Simulation summary

Task: estimate the DFT-PBEsol result for WMo2Si6 (No. 21) (-1.5% biaxial strain in the (010) plane).
Answer: distance from W to its farthest first-shell neighbor 2.683 Å and (010) out-of-plane strain 0.803 %

Task: estimate the PET-MAD-S 1.6 (machine-learned potential) result for Cu6CSe (No. 187).
Answer: lowest q = 0 optical phonon frequency ν_opt (minus sign if imaginary) -292.3 1/cm

Q: What does GLLB-SC give for CsCl-type cesium auride (No. 221) (at 2 GPa)?
A: The calculated direct gap Eg,dir is 2.969 eV.

Q: What does WC give for Zn3PBi (No. 25) (+2.4% biaxial strain in the (001) plane)?
A: The average volume per atom is 22.1 A^3/atom.

Q: What does DFT-PBE give for chalcopyrite CuAlS2 (I-42d) (+1% uniaxial strain along [001])?
A: The average volume per atom is 18.9 A^3/atom.
In the lab, unstrained CuAlS2 (I-42d) shows a volume of 18.57 Å³/atom (diffraction).

Task: estimate the rev-vdW-DF2 result for C (R-3m) (+1% uniaxial strain along [1-100]).
Answer: strain energy 2.702 meV/atom and applied uniaxial stress (σ > 0 for tension) 9.740 GPa

Q: What does rev-vdW-DF2 give for ZnSn2GeO4 (No. 8) (at 2 GPa)?
A: The average volume per atom is 14.6 A^3/atom.

Task: estimate the PET-OMAD-S (machine-learned potential) result for Ca2CuO2Cl2 (calcium copper oxychloride) (No. 139) (+2% biaxial strain in the (001) plane).
Answer: strain energy 7.364 meV/atom and ⟨σ∥⟩ (tension positive) 3.686 GPa

Q: What does hybrid DFT (HSE06) give for orthorhombic lanthanum chromite (spins alternating (001) planes)?
A: The calculated energy gap is 3.97 eV.
Measurements on LaCrO3 (Pnma) find a band gap of 3.21 eV (powder).

Task: estimate the PBEsol+SOC result for a freestanding sheet of GeSe (germanium selenide) (+0.75% biaxial strain in its plane).
Answer: valence band maximum below the vacuum level 4.43 eV

Task: estimate the DFT (r2SCAN) result for CaTiMoO6 (No. 149) (+1% uniaxial strain along [0001]).
Answer: lattice parameter along the a axis 5.116 Å, c-axis length 5.050 Å, crystallographic density Dx 4.061 g cm⁻³, average nearest-neighbor distance 1.974 Å, shortest bond length from Mo to its first coordination sphere 1.916 Å and distance from Mo to its farthest first-shell neighbor 1.916 Å

Task: estimate the DFT-PBE result for O3-NaRuO2.
Answer: maximum local spin moment 0.847 μ_B

Task: estimate the MACE-MPA-0 (machine-learned potential) result for ordered Mg0.25Cd0.125Zn0.625O (No. 8) (remark: without LO-TO splitting).
Answer: top zone-centre optical mode 536 1/cm

Q: What does DFT-PBEsol give for NaHfAl4 (No. 6)?
A: The calculated energy gap is 0.00 eV.

Q: What does DFT-PBE give for Hf3NbS8 (No. 10)?
A: The electronic density of states near the Fermi level (within about 0.4 eV) is 0.249 states/eV per atom.

Q: What does MACE-MPA-0 (machine-learned potential) give for cubic spinel zinc gallate (+3% uniaxial strain along [111])?
A: The strain energy is 7.515 meV/atom and the applied uniaxial stress (σ > 0 for tension) is 7.489 GPa.

Task: estimate the MACE-MPA-0 (machine-learned potential) result for BiTaO4 (bismuth tantalate) (No. 15).
Answer: formation energy per atom -2.40 eV per atom

Task: estimate the PET-OMAD-S (machine-learned potential) result for MoTiN (No. 31).
Answer: K0 241 GPa

Task: estimate the HSEsol result for In5AlP2Sb4 (P3m1).
Answer: calculated energy gap 0.00 eV

Q: What does DFT-PBEsol give for In5BN4P2 (No. 156) (-2% biaxial strain in the (0001) plane)?
A: The strain energy is 9.148 meV/atom and the ⟨σ∥⟩ (tension positive) is -4.526 GPa.

Q: What does LAK give for MgAl2O4 (R3m) (-0.5% biaxial strain in the (0001) plane)?
A: The calculated energy gap is 5.73 eV.

Task: estimate the MACE-MPA-0 (machine-learned potential) result for GaAlP2 (P3m1).
Answer: formation energy per atom -0.53 eV per atom

Q: What does DFT-PBEsol give for MgCdZn4O6 (No. 156)?
A: The lattice parameter along the a axis is 3.287 Å, the c-axis length is 16.06 Å, the crystallographic density Dx is 5.463 g cm⁻³, the average nearest-neighbor distance is 1.985 Å, the shortest bond length from O to its first coordination sphere is 1.950 Å and the distance from O to its farthest first-shell neighbor is 2.214 Å.

Task: estimate the DFT-PBEsol result for HfN (P63/mmc) (+3% biaxial strain in the (0001) plane) (remark: doubtful: the k-mesh, or the interpolation on it, may be too coarse).
Answer: electronic density of states near the Fermi level (within about 0.2 eV) 0.244 states/eV per atom and average Fermi velocity 5.156 10⁵ m/s

Task: estimate the r2SCAN+D4 result for ordered Ga0.2Al0.8P0.8As0.2 (No. 160).
Answer: average volume per atom 20.7 A^3/atom

Q: What does HSE06@PBE give for Sr2ZnS3 (No. 62) (-2.4% biaxial strain in the (001) plane)?
A: The calculated direct gap Eg,dir is 3.552 eV.

Q: What does DFT-PBEsol give for W3ReO12 (No. 25)?
A: The electronic density of states near the Fermi level (within about 0.4 eV) is 0.143 states/eV per atom.

Task: estimate the DFT-PBEsol result for Zn2ZrGeO6 (R3).
Answer: average volume per atom 10.6 A^3/atom

Q: What does DFT-PBEsol give for Ta3VC4 (No. 11)?
A: The formation energy per atom is -0.61 eV per atom.

Q: What does DFT (r2SCAN) give for WC-type molybdenum mononitride (No. 187) (-1% uniaxial strain along [1-100])?
A: The electronic density of states near the Fermi level (within about 0.2 eV) is 0.534 states/eV per atom, the average Fermi velocity is 6.452 10⁵ m/s, the strain energy is 1.798 meV/atom and the applied uniaxial stress (σ > 0 for tension) is -5.473 GPa.

Q: What does GLLB-SC give for rock-salt ZnO (Fm-3m) (+1.6% biaxial strain in the (001) plane, other dimensions held)?
A: The CBM effective mass is 0.21 m₀.
Experiment gives unstrained ZnO (wurtzite, P63mc) an electron mass of 0.28 m_e (isotropic).

Task: estimate the DFT-PBE result for a freestanding sheet of NbSe2 (niobium diselenide) (on the lattice of MoSe2).
Answer: work function φ 5.37 eV